We ran r2SCAN+rVV10 on Ba$_3$OsN$_3$ [P6$_3$/m] and found that its conduction-band density of states effective mass is 4.46 mₑ, its valence-band DOS effective mass is 5.97 mₑ, its smallest vertical gap to the next band up among states near the conduction band edge is 0.03 eV, its lightest principal electron mass is 0.70 mₑ, its CB to CB+1 separation ΔE at the CBM k-point is 0.21 eV and its maximum eigenvalue of the hole effective-mass tensor is 14.13 mₑ.
When Al$_2$Te$_5$ [C2/m] is calculated with HSE06, the computed E$_g$^dir is 1.85 eV and the computed electronic band gap E$_g$ with SOC included is 1.39 eV.
When Li3Pd3Be2 [P-62m] is calculated with r2SCAN, the formation enthalpy is -0.45 eV per atom.
We ran HSE06 on BeGeAsP [Cc] and found that its computed E$_g$^dir is 1.71 eV.
We ran r2SCAN+rVV10 on Zn4SeS3 [R3m] and found that its average volume per atom is 20.1 Å³ per atom.
Measurements on GeSe (Pnma) find a band gap of 1.08 eV (powder, optical reflectance). We ran HSE06 on α-GeSe [Pnma] and found that its computed band-gap energy is 0.92 eV.
We ran r2SCAN+rVV10 on HgAs$_2$ [P$\bar{3}$m1] and found that its crystal density is 7.22 g cm⁻³, its energy above the convex hull of competing phases is 38 meV per atom and its cohesive energy is 2.25 eV per atom.
When WMoNiP$_3$ [C2/m] is calculated with r2SCAN, the average volume per atom is 14.0 Å³ per atom.
When the Rb$_8$Ta$_6$O$_{19}$(11$\bar{2}$0) surface [R$\bar{3}$] is calculated with r2SCAN (remark: perhaps lowered by a distortion), the surface energy γ is 0.27 J/m^2.
We ran r2SCAN+rVV10 on Sr$_2$PdZn [R3m] and found that its formation enthalpy is -0.45 eV per atom.
When the Cu$_2$HgSiSe$_2$S$_2$(001) surface [C2] is calculated with r2SCAN, the surface energy γ is 0.39 J/m^2.
When CdGaSbS [R3m] is calculated with HSE06, the computed E$_g$^dir is 0.91 eV.